Calculated properties

orthorhombic Na4MgGa10GeN24 (Cmc2_1, #36); HSE; theoretical band gap 3.09 eV
monoclinic GaSb3O6 (P2_1/c, #14); HSE; theoretical band gap 3.15 eV
NaSnAs (R3m); HSE06+D3; theoretical band gap 0.60 eV [observed: NaSnAs (P63mc): band gap 0.65 eV (powder, diffuse reflectance)]
tetragonal silver indium telluride (I-42d, #122); HSE; theoretical band gap 0.99 eV [observed: band gap 0.95 eV (chalcopyrite)]
orthorhombic Ta2Cs4S11 (Pca2_1, #29); HSE; theoretical band gap 2.66 eV
orthorhombic Os2RuHf3 (Cmcm, #63); r²SCAN; theoretical band gap 0.00 eV
tetragonal In4S3 (P4_2/m, #84); HSE; theoretical band gap 0.73 eV
chalcopyrite CuBSe2; r2SCAN+rVV10; theoretical band gap 1.65 eV
orthorhombic AgNa2Sb (Cmcm, #63); HSE; theoretical band gap 1.06 eV
triclinic Zn(OH)2·H2O (P1, #1); HSE; theoretical band gap 5.18 eV
orthorhombic CuRbTeS3 (Pmn2_1, #31); DD-r2SCANH with spin-orbit coupling; theoretical band gap 2.23 eV [observed: CuRbTeS3 (phase not stated): band gap 1.95 eV]
monoclinic Sn2PbGeTe4 (Pm, #6); HSE; theoretical band gap 0.49 eV
PbBi6O12 (P-1); r²SCAN; theoretical band gap 1.45 eV
trigonal SnPbGeTe3 (P3m1, #156); HSE; theoretical band gap 0.73 eV
monoclinic phosphorus oxynitride (Cc, #9); HSE; theoretical band gap 6.74 eV
monoclinic Ni17O32As6 (P2/m, #10); r2SCAN+U; theoretical band gap 2.63 eV